With r2SCAN, we obtain for FeCaN2 in Fdd2 a largest atomic magnetic moment of 2.41 Bohr magnetons, a saturation magnetization of 0.00 T, an absolute value of the spin polarization at E_F of 0.00 % and an energy of the lowest non-ferromagnetic order relative to the ferromagnetic state of -442.6 meV per magnetic atom.

Calculations on ScY3P4 in C2/m with the RPA on formation and cohesion (on r2SCAN's orbitals) yield a ΔE_f^RPA of -1.78 eV/atom and a cohesive energy E_coh from ACFDT-RPA of 5.55 eV/atom.

With r2SCAN, we obtain for Cr5VTa2Ti in P-3m1 a compression modulus of 235 GPa.

Calculations on Ru2BaO5 in P-3m1 with r2SCAN yield a ρ of 6.88 g/cm³, a signed distance to the hull of all other phases (positive above) of 37 meV atom⁻¹, an energy of cohesion of 5.29 eV/atom and a total density of states (TDOS) at E_F of 0.27 per eV per atom.

With r2SCAN+rVV10, we obtain for Nb2Te5 in Pnma a ρ of 7.02 g/cm³, a signed distance to the hull of all other phases (positive above) of 10 meV atom⁻¹, an energy of cohesion of 4.20 eV/atom and a total density of states (TDOS) at E_F of 0.21 per eV per atom.

Calculations on CuMoO2 in R-3m with r2SCAN+U, by a search for non-collinear orders yield a net moment μ_net with unconstrained spin directions of 0.00 μB per formula unit.

Calculations on HgBi2Se4 in R-3m with G₀W₀@HSE06 with spin-orbit coupling yield a signed inversion gap at the G0W0 level (negative when bands are inverted) of 0.52 eV and a class margin from G₀W₀ quasiparticle energies of 0.52 eV.

With r2SCAN, we obtain for Sn4C in P21/m a ΔE_f of 0.06 eV/atom.

With r2SCAN, we obtain for ZnMnGe in P4/nmm (remark: the magnetic order is undecided) a largest atomic magnetic moment of 3.34 Bohr magnetons, a saturation magnetization of 0.00 T, an absolute value of the spin polarization at E_F of 0.00 % and an energy of the lowest non-ferromagnetic order relative to the ferromagnetic state of -1.6 meV per magnetic atom.

Calculations on GaFeZn7O10 in R3m with r2SCAN+U yield a compression modulus of 163 GPa.

Calculations on AlWCa2 in P63/m with r2SCAN yield an average volume per atom of 24.5 Å3/atom.

With r2SCAN+rVV10, we obtain for the (0001) surface of BiCdNa in P63mc a surface energy γ of 0.44 J/m2.

With r2SCAN, we obtain for RhLaB in Amm2 a ρ of 7.79 g/cm³, a signed distance to the hull of all other phases (positive above) of 52 meV atom⁻¹, an energy of cohesion of 5.89 eV/atom and a total density of states (TDOS) at E_F of 0.24 per eV per atom.

Calculations on V6Sr5O18 in C2/m (double counting: following, bands: pbesol, kelvin: 600) with PBEsol+DMFT at 600 K yield a minimum of the magnetic-ion character at the VBM and at the CBM (DMFT, 0 if gapless or if the gap is set by a wide band) of 0.00 %.

With r2SCAN+rVV10, we obtain for RuSnPd2Te6 in R-3m a ρ of 7.86 g/cm³, a signed distance to the hull of all other phases (positive above) of 203 meV atom⁻¹, an energy of cohesion of 3.58 eV/atom and a total density of states (TDOS) at E_F of 0.65 per eV per atom.

With r2SCAN, we obtain for Ga3Pt2Si in Pn-3m a shear modulus of elasticity of 23 GPa and a tensile modulus of 66 GPa.

With r2SCAN, we obtain for Be3N2 in R-3m a theoretical E_gap of 0.00 eV. When Be3N2 (Ia-3) is measured, the band gap is 3.8 eV (film, ellipsometry).

With HSE06, we obtain for WZnN2 in P63mc a theoretical E_g^dir of 1.92 eV.

Calculations on ZnFe6 in I4/mmm with r2SCAN yield a net magnetic moment μ of 2.27 μB per atom.

Calculations on ZrCr2ZnSe6 in Cm with r2SCAN+rVV10 yield a ρ of 5.34 g/cm³, a signed distance to the hull of all other phases (positive above) of 98 meV atom⁻¹ and an energy of cohesion of 4.11 eV/atom.

Calculations on Ni4Mn3Mg in P4/mmm with r2SCAN (remark: the magnetic order is undecided) yield a largest atomic magnetic moment of 3.73 Bohr magnetons, a saturation magnetization of 0.00 T, an absolute value of the spin polarization at E_F of 0.00 % and an energy of the lowest non-ferromagnetic order relative to the ferromagnetic state of -3 meV per magnetic atom.

Calculations on CuV in P4/mmm with r2SCAN yield a largest atomic magnetic moment of 1.37 Bohr magnetons, a saturation magnetization of 0.00 T, an absolute value of the spin polarization at E_F of 0.00 % and an energy of the lowest non-ferromagnetic order relative to the ferromagnetic state of -46.2 meV per magnetic atom.

Calculations on the (201) surface of Be5CaP4 in P21/c with r2SCAN yield a surface energy γ of 0.53 J/m2.

With r2SCAN, we obtain for Sr2HfZn in Cmcm an average volume per atom of 38.6 Å3/atom.